DFT-LDA run on Pb2SbAsO4I2 [Amm2] finished: calculated energy band gap = 1.7 eV
DD-PBE0 run on Ag2CdSiS4 [Pmn21], -1.2% biaxial strain in the (010) plane finished: calculated energy band gap = 2.4 eV; vs experiment: unstrained Ag2CdSiS4 (Pmn21): band gap = 2.56 eV (powder, diffuse reflectance)
HSE06 hybrid DFT run on In2AlP2As [I-4m2] finished: calculated energy band gap = 1.7 eV
MGGAC run on SnZnS2 [R3m] finished: calculated energy band gap = 1.4 eV
HSE06 hybrid DFT run on Li2ZnSnTe4 [I-42m] finished: calculated energy band gap = 1.3 eV
HSE06 hybrid DFT run on SnCd2ZnO4 [Imma] finished: calculated energy band gap = 0.6 eV
HSE06 hybrid DFT run on TlSbTeO6 [P312], ε_biax = -1% in the (0001) plane finished: calculated energy band gap = 3.1 eV
DD-RSH-CAM run on B3PAsSb [Cm], +1.6% uniaxial strain along [100], other dimensions held finished: calculated energy band gap = 1.2 eV
DFT (PBEsol) run on MgGeP2 [I-42d], +2.4% strain along [001], no Poisson relaxation finished: calculated energy band gap = 1.4 eV; vs experiment: unstrained MgGeP2 (sphalerite, F-43m): band gap = 2.0 eV
B3LYP run on BN [Fmm2] finished: calculated energy band gap = 5.1 eV; vs experiment: BN (phase not stated): band gap = 6.4 eV (300 K, indirect)
HSE06 hybrid DFT run on CrC4 [P4/mnc] (remark: doubtful) finished: calculated energy band gap = 0.0 eV
HSE03 run on Ba2ZrTiN4 [P4mm] finished: calculated energy band gap = 1.7 eV
DFT (PBEsol) run on Ta2Nb2AsBi3 [Pmm2] finished: calculated energy band gap = 0.0 eV
SCAN0 run on SnSi5 [I-4m2], external pressure of 3 GPa finished: calculated energy band gap = 1.7 eV
HSE06 hybrid DFT run on Mo2GeN [P63/mmc] finished: calculated energy band gap = 0.0 eV
LDA+SOC run on Al2PAs [P3m1], -2.4% biaxial strain in the (0001) plane finished: calculated energy band gap = 1.3 eV
r2SCAN meta-GGA run on NbW4Mo [C2/m], -3% strain applied along the [010] axis finished: calculated energy band gap = 0.0 eV
HSE06 hybrid DFT run on YRh3Al2 [P6/mmm] finished: calculated energy band gap = 0.0 eV
HISS run on Na2LiAg2AuC6 [C2] finished: calculated energy band gap = 3.5 eV
evGW0@PBEsol run on In2C3N6 [C2/m], +1.5% strain applied along the [100] axis finished: calculated energy band gap = 2.7 eV
rev-vdW-DF2 run on cooperite (PtS), -1.5% strain applied along the [100] axis (remark: doubtful: the gap is so narrow that the bands may be crossed or inverted) finished: calculated energy band gap = 0.1 eV; vs experiment: unstrained PtS (P42/mmc): band gap = 0.64 eV (thermal gap)
RS-DDH run on AgPN2 [I-42d] finished: calculated energy band gap = 3.6 eV
rVV10 run on WZrS2Se2 [P3m1], ε_biax = -0.8% in the (0001) plane finished: calculated energy band gap = 0.0 eV
DFT (PBEsol) run on AgIn2Ga3S4Se4 [P2] finished: calculated energy band gap = 0.2 eV
DFT (PBEsol) run on GaSbNP [P3m1] finished: calculated energy band gap = 0.0 eV
HSE06 hybrid DFT run on MgFeO4 [Pnc2] finished: calculated energy band gap = 1.0 eV
DFT (PBEsol) run on GaAl4As4Sb [Imm2] finished: calculated energy band gap = 1.0 eV
LDA (VWN) run on SrPbBr3Cl [Pmm2] finished: calculated energy band gap = 2.5 eV
DFT-LDA run on Rb2CaCl2I2 [I4/mmm] finished: calculated energy band gap = 3.8 eV
PBE0 run on GaBP2 [P-4m2], +2.4% (110) biaxial strain, out-of-plane dimension fixed finished: calculated energy band gap = 1.7 eV
r2SCAN meta-GGA run on V4Mo [R-3m], external pressure of 8 GPa finished: calculated energy band gap = 0.0 eV
LDA (VWN) run on Hf2ZrIn [P4/mmm] finished: calculated energy band gap = 0.0 eV